optB88-vdW gives ordered In₀.₇₅Al₀.₂₅N in #6 (biaxial ε_∥ = +0.75%, (100) plane) a theoretical band gap of 0.4 eV.

r²SCAN predicts that ZnGa₄ in #68 (remark: doubtful) has a mean density of states in a window of roughly ±0.4 eV centred on E_F of 0.334 states/eV per atom.

PBE+U gives BiMnVO₆ in #102 a net magnetization of 0.4 μB per atom.

PET-OMat-S (machine-learned potential) predicts that quaternary Heusler CrFeCoGa has an E_form of 0.1 eV/atom.

r²SCAN predicts that alpha-cesium lead bromide (under uniaxial strain of -1.6% in the [111] direction) has a V/N of 42 A^3/atom. Measurements on unstrained CsPbBr3 (Pm-3m) find a volume of 40.45 Å³/atom (diffraction).

r²SCAN gives Cs3ScCl6 in Fm-3m a ρ_calc of 2.917 g/cm3, an average nearest-neighbor distance of 2.876 Å, a lattice parameter a of 11.43 Å and an average distance from the Cs site to its first coordination shell of 3.893 Å. Experiment gives it a = 11.127 Å (293 K, diffraction).

GGA-PBEsol gives ordered Mg₀.₅Zn₀.₅O in #26 (under uniaxial strain of +1.6% in the [100] direction) a lattice parameter a of 3.325 Å, a b-axis lattice constant of 5.576 Å, a lattice constant c of 5.134 Å, a ρ_calc of 4.246 g/cm3, an average nearest-neighbor distance of 1.972 Å and a shortest O–X distance (X in the first shell) of 1.967 Å.

LDA gives ferruccite (sodium fluoroborate) in #63 (remark: doubtful) a hole conductivity effective mass (directional harmonic mean) of 4.929 m0.

GGA-PBE predicts that In₃Al₄As₃Sb₄ in #160 has a ρ_calc of 4.628 g/cm3, an average nearest-neighbor distance of 2.629 Å, a lattice parameter a of 4.386 Å, a lattice constant c of 75.23 Å and a ⟨d_NN⟩ (Al site, 4-fold coordination) of 2.651 Å.

GGA-PBEsol predicts that ordered LiTa₀.₅Nb₀.₅O₃ in #5 (under uniaxial strain of +1.2% in the [010] direction) has a longest Li bond length in the first coordination shell of 2.074 Å and a mean transverse normal strain of -0.110 %.

PET-MAD-S 1.6 (machine-learned potential) predicts that Pb₂CdSeTe₂ in #107 has an E_form of -0.5 eV/atom.

MACE-MPA-0 (machine-learned potential) gives Mn₆AgZnN₂ in #123 (under uniaxial strain of +0.8% in the [100] direction) a V/N of 12 A^3/atom.